Simulation summary

MoN (No. 194), (0001)-plane biaxial strain: +1%
functional: DFT-LDA
remark: without LO-TO splitting
highest Γ-point phonon frequency: 619 1/cm

ordered MoS0.5Se1.5, isolated sheet
functional: DFT (r2SCAN)
remark: doubtful
E_vac − E_VBM: 5.47 eV

TiSi2O6 (No. 21), applied [001]–[100] shear of +3%
functional: rigid-ion Morse (force field)
energy relative to the unstrained structure: 0.681 meV/atom
τ: 0.527 GPa

SrPbSn2O6 (No. 123)
functional: SevenNet-0 (machine-learned potential)
bulk modulus B: 144 GPa

wurtzite InP
functional: DFT-LDA
cell parameter a: 4.115 angstrom
length of lattice vector c: 6.759 angstrom
theoretical density: 4.885 g/cm3
average distance from each atom to its closest neighbor: 2.523 angstrom
measured: InP (F-43m): density 4.79 g/cm³ (theoretical density); InP (P63mc): a = 4.142, c = 6.801 Å (nanostructure, X-ray diffraction)

CsCl-type NiSi
functional: BLYP
average volume per atom: 12.1 Å³ per atom
measured: NiSi (Pnma): volume 12.09 Å³/atom (diffraction)

ordered W0.5Mo0.5Se2 (No. 51), +1% biaxial strain parallel to (001), zero out-of-plane strain
functional: HSE06@PBE
calculated min. direct gap: 1.566 eV
measured: unstrained W0.5Mo0.5Se2 (alloy, P63/mmc): smallest direct gap 1.6 eV (80 K, reflectance)

Hf2ZrNiSi4 (No. 6)
functional: PET-OMat-S (machine-learned potential)
remark: without LO-TO splitting
highest Γ-point phonon frequency: 407 1/cm

In2GaAs3 (P3m1)
functional: DFT (PBEsol)
cell parameter a: 4.207 angstrom
length of lattice vector c: 10.34 angstrom
theoretical density: 5.495 g/cm3
average distance from each atom to its closest neighbor: 2.543 angstrom

PtTi (P4/mmm), on the lattice of PtFe
functional: DFT (PBE)
average DOS within approximately ±0.4 eV of the Fermi level: 1.066 states/eV per atom

InTe (I4/mcm), +1% biaxial strain in the (001) plane
functional: SevenNet-l3i5 (machine-learned potential)
energy relative to the unstrained structure: 0.567 meV/atom
average in-plane stress (tensile positive): 0.263 GPa

VTaSi2 (No. 47)
functional: DFT-LDA
average DOS within approximately ±0.2 eV of the Fermi level: 0.582 states/eV per atom